We ran GGA-PBEsol on YSH (P63/mmc) and found that its cell volume per atom is 14.6 Å3/atom.
When CuZn2GaS4 (I-4) is calculated with PET-OMAD-S (machine-learned potential), the ΔE_f is -0.72 eV/atom.
We ran HSE06 hybrid DFT on Zn8SnGe3O16 (Cm) and found that its ρ_calc is 6.086 g/cm³, its mean nearest-neighbor separation is 1.894 Å, its lattice parameter along the a axis is 14.71 Å, its lattice parameter b is 5.920 Å, its unit-cell edge length c is 8.570 Å and its ∠(a, c) of the conventional cell is 125.3 °.
We ran MACE-MPA-0 (machine-learned potential) on LuAuSi (P63/mmc) and found that its polycrystalline shear modulus in the Voigt-Reuss-Hill approximation is 45.28 GPa, its isotropic Young's modulus in the Voigt–Reuss–Hill (VRH) scheme is 117.8 GPa, its C11 is 194.8 GPa, its C12 is 89.07 GPa, its C13 is 72.45 GPa and its C33 is 97.58 GPa.
We ran GGA-PBEsol on Rb2TlInBr4 (P2/m) and found that its lowest optical-branch frequency at the BZ center (negative for an imaginary mode) is 20.43 cm-1, its direction-averaged optical dielectric constant is 3.652 and its directionally averaged long-wavelength refractive index is 1.911.
When KRbLaBiSe4 (P2/m) is calculated with PET-MAD-S 1.6 (machine-learned potential), the S-wave velocity of the polycrystalline material is 1.936 km/s and the Debye characteristic temperature from elastic data is 200.8 K.
When ScPt2Ga (I-4m2) is calculated with MACE-MPA-0 (machine-learned potential) (remark: without LO-TO splitting), the highest optical phonon frequency at Γ is 237 cm-1.
We ran GGA-PBEsol on SrRhGe3 (I4mm) and found that its calculated band gap is 0.00 eV.
When InGa3N3As (Cm) is calculated with r2SCAN meta-GGA, the cell volume per atom is 15.0 Å3/atom.
When LiScIrP (F-43m) is calculated with WC, the ΔE_f is -0.80 eV/atom.
When AgGa2AsSe2 (I-4m2) is calculated with GGA-PBEsol, the C44 is 29.82 GPa, the Poisson's ratio (Voigt–Reuss–Hill average) is 0.327, the polycrystalline longitudinal sound velocity is 4.130 km/s, the S-wave velocity of the polycrystalline material is 2.093 km/s and the Debye characteristic temperature from elastic data is 242.7 K.
We ran GGA-PBEsol on L12 NbRu3 (Pm-3m) and found that its cell volume per atom is 14.3 Å3/atom.
When Zr2CdC (P63/mmc) is calculated with GGA-PBEsol, the mean density of states in a window of roughly ±0.2 eV centred on E_F is 0.692 states/eV per atom.
We ran r2SCAN meta-GGA on 8H-silicon carbide (-1.5% axial strain in the [0001] direction) and found that its cell volume per atom is 10.2 Å3/atom. In the lab, unstrained SiC (8-layer polytype, P63mc) shows a volume of 10.34 Å³/atom (diffraction).
We ran HSE06 hybrid DFT on Ca2AuN (R-3m) and found that its calculated E_g (direct) is 1.457 eV.
We ran WC on A-type Y2O3 (P-3m1) (+0.75% uniaxial strain along [1-100]) and found that its calculated E_g (direct) is 4.388 eV. Experiment gives unstrained Y2O3 (cubic, Ia-3) a band gap of 5.6 eV.
When BaLaGa4 (P6/mmm) is calculated with GGA-PBEsol, the C33 is 84.87 GPa, the C44 is 34.97 GPa, the direction-averaged ω_p is 2.599 eV, the intraband plasma energy for polarisation parallel to the basal plane is 3.145 eV, the bare c-axis plasma frequency ω_p,c is 0.696 eV and the directionally averaged resistivity–mean free path product is 30.88 10⁻¹⁶ Ω m².
When PtPbAsO6 (P312) is calculated with r2SCAN meta-GGA, the lowest optical-branch frequency at the BZ center (negative for an imaginary mode) is 98.00 cm-1.
We ran rMGGAC on BaSrRhNiO6 (F-43m) and found that its mean density of states in a window of roughly ±0.2 eV centred on E_F is 0.246 states/eV per atom, its degree of spin polarisation around E_F is -61.26 % and its maximum local spin moment is 1.726 μ_B.
We ran DFT-LDA on ZrAuCl6 (P-1) and found that its cell volume per atom is 23.0 Å3/atom.
We ran GGA-PBEsol on In4Al2AsSb5 (P3m1) (biaxially strained by +2% in the (0001) plane) and found that its lowest optical-branch frequency at the BZ center (negative for an imaginary mode) is 24.33 cm-1.
We ran r2SCAN meta-GGA on Hf4V2CN (P-3m1) and found that its cell volume per atom is 15.8 Å3/atom.
We ran r2SCAN+rVV10 on MnZnSn2O6 (R3) and found that its net magnetic moment μ is 0.50 Bohr magnetons per atom.
When MgNbGa2 (P4/mmm) (fixed MgZrGa2 cell) is calculated with DFT-LDA (remark: without LO-TO splitting), the highest optical phonon frequency at Γ is 286 cm-1.
When BiNbO4 (P2/c) (on the lattice of InNbO4) is calculated with r2SCAN meta-GGA, the lowest optical-branch frequency at the BZ center (negative for an imaginary mode) is 84.97 cm-1.
We ran AM05 on Sr3Ca3Pt3AgAu2 (C2) and found that its ΔE_f is -0.62 eV/atom.
We ran optB88-vdW on SrGa2S2Se2 (Cccm) and found that its ΔE_f is -1.22 eV/atom.
When HgInPSe (R3m) is calculated with HSEsol, the cell volume per atom is 26.5 Å3/atom.
We ran rev-vdW-DF2 on In5PAs4 (I-4m2) (biaxially strained by +2.4% in the (001) plane) and found that its cell volume per atom is 29.0 Å3/atom.
When Al6P5As (P-4m2) is calculated with SOGGA11 (remark: doubtful), the direction-averaged optical dielectric constant is 8.911 and the directionally averaged long-wavelength refractive index is 2.985.
When CoPtNiAl3 (P4mm) is calculated with AM05, the mean density of states in a window of roughly ±0.2 eV centred on E_F is 0.484 states/eV per atom.
When Nb11Os (Immm) (under 3 GPa pressure) is calculated with optPBE-vdW, the mean density of states in a window of roughly ±0.4 eV centred on E_F is 1.121 states/eV per atom.